Simulation summary

Formula, Space group, Case, Method, Remark, Result, measured
MoIr3, P6_3/mmc, -1.5% uniaxial strain along [1-100], DFT (LDA), -, density of states within about 0.2 eV of the Fermi energy 0.598 states/eV per atom, -
PtCd7, Fm-3m, -, DFT-r2SCAN, doubtful, density 10.30 g/cc, -
ZrRuSi, P-62m, -, SCAN, -, optical reflectivity at a wavelength of 589 nm 53.37 %; refractive index n (λ = 589 nm) 4.373; extinction coefficient k at 589 nm 2.940; refractive index n (λ = 193 nm) 1.768; extinction coefficient k at 193 nm 1.845, -
Ti3Ru, Fm-3m, at 5 GPa, AM05, -, volume per atom 14.5 A^3/atom, -
RbCu2Zn2As3, P-4m2, -, DFT-HSE06, -, calculated band gap 0.00 eV, -
Au6In2Sb, C2/m, -, DFT-PBEsol, -, density of states within about 0.2 eV of the Fermi energy 0.346 states/eV per atom, -
H8TiN2F6, P-3m1, at 3 GPa, HSE06+D3, -, lattice constant a 5.770 angstrom; unit cell dimension c 4.564 angstrom; density 2.498 g/cc; average nearest-neighbour interatomic distance 1.366 angstrom; smallest first-neighbour distance of fluorine 1.863 angstrom; d_max from F to its first coordination shell 2.291 angstrom, "H8TiN2F6 (P-3m1) at ambient pressure: a = 5.92, c = 4.702 Å (diffraction)"
α-Li3N, -, +2% biaxial strain in the (0001) plane, r²SCAN+D4, without LO-TO splitting, maximum zone-center phonon frequency (no LO-TO splitting) 699 cm^-1, -